Simulation summary

We ran GGA-PBEsol on monoclinic Al5CoPt (Cm, No. 8) and found that its mass per unit volume is 6.485 g cm⁻³, its average nearest-neighbour interatomic distance is 2.529 Å, its lattice parameter along the a axis is 8.800 Å, its unit-cell parameter b is 2.801 Å, its cell length c is 8.093 Å and its lattice parameter β (conventional cell) is 93.16 degrees. When cubic C4SiTa3 (P-43m, No. 215) is calculated with PET-OMat-S (machine-learned potential), the lowest q = 0 optical phonon frequency ν_opt (minus sign if imaginary) is 115.4 cm⁻¹. When trigonal C2Cs2Pt (P-3m1, No. 164) is calculated with LDA, the average volume per atom is 27 Å^3/atom. Measurements on C2Cs2Pt (P-3m1) find a volume of 28.71 Å³/atom (diffraction). We ran GGA-PBEsol on HfWN2 (P-3m1) (remark: without LO-TO splitting) and found that its maximum zone-center phonon frequency (no LO-TO splitting) is 577 cm⁻¹. We ran GGA-PBEsol on tetragonal CCa4I4 (I4/mmm, No. 139) and found that its average volume per atom is 28 Å^3/atom. When Ba2LaFe3O9 (P-3m1) (at 5 GPa) is calculated with LDA, the volumetric change is -2.416 %. We ran GGA-PBEsol on orthorhombic PbF2 (lead(II) fluoride) (P212121, No. 19) and found that its formation enthalpy is -2.3 eV atom⁻¹. In the lab, PbF2 (phase not stated) shows a formation enthalpy of -664 kJ/mol (298 K). When Zn2Sn3O8 (P63mc) (-3% biaxial strain in the (0001) plane) is calculated with GGA-PBEsol, the energy difference ΔE with respect to the unstrained lattice is 23.19 meV per atom and the mean in-plane stress σ∥ (positive = tensile) is -10.18 GPa. When trigonal PtS2Se2V (P-3m1, No. 164) is calculated with r²SCAN+rVV10, the D(E) averaged from about 0.2 eV below to about 0.2 eV above EF is 0.499 states/eV per atom, the spin polarisation in the vicinity of the Fermi level is 72.51 % and the highest spin magnetic moment among all atomic sites is 1.518 Bohr magnetons. When tetragonal CdTe2Zn (P-4m2, No. 115) (+2.4% biaxial strain parallel to (110)) is calculated with bond-order (force field), the energy difference ΔE with respect to the unstrained lattice is 7.238 meV per atom and the mean in-plane stress σ∥ (positive = tensile) is 1.523 GPa. When orthorhombic Ge4ScTa (F222, No. 22) is calculated with GGA-PBE, the theoretical E_gap is 0.0 eV. When a free-standing 2D crystal of MoSSe is calculated with PET-MAD-S 1.6 (machine-learned potential), the in-plane ⟨Y2D⟩ is 108.2 N/m. We ran GGA-PBEsol on MgZnO2 (P3m1) (P3m1 order with 33% unlike pairs) and found that its lattice parameter along the a axis is 3.265 Å, its cell length c is 15.42 Å, its mass per unit volume is 4.259 g cm⁻³ and its average nearest-neighbour interatomic distance is 1.973 Å. When CaF2-type cobalt disilicide is calculated with GFN1-xTB (tight binding) (remark: without LO-TO splitting), the maximum zone-center phonon frequency (no LO-TO splitting) is 336 cm⁻¹. When a sheet of SnZrF6 (-0.5% biaxial strain in its plane) is calculated with GGA-PBEsol, the theoretical lowest direct bandgap is 4.963 eV. We ran GGA-PBEsol on orthorhombic Ag2Mg (Cmcm, No. 63) (at a pressure of 4 GPa) and found that its average volume per atom is 17 Å^3/atom.